Q: What does MACE-MPA-0 (machine-learned potential) give for FeCoO₂ in P4/mmm, #123 (remark: not the ground state)?
A: The volume is 10.6 Å³ per atom.

Task: estimate the BLYP result for HfSiS in P4/nmm.
Answer: volume 17.7 Å³ per atom
Measurements on HfSiS (P4/nmm) find a volume of 16.52 Å³/atom (diffraction).

Task: estimate the DFT (PBEsol) result for ZrNb₂Ga₉ in C2/m, #12.
Answer: volume 16.0 Å³ per atom

Q: What does r2SCAN meta-GGA give for YLuTaNbO₈ in P2, #3?
A: The volume is 12.1 Å³ per atom.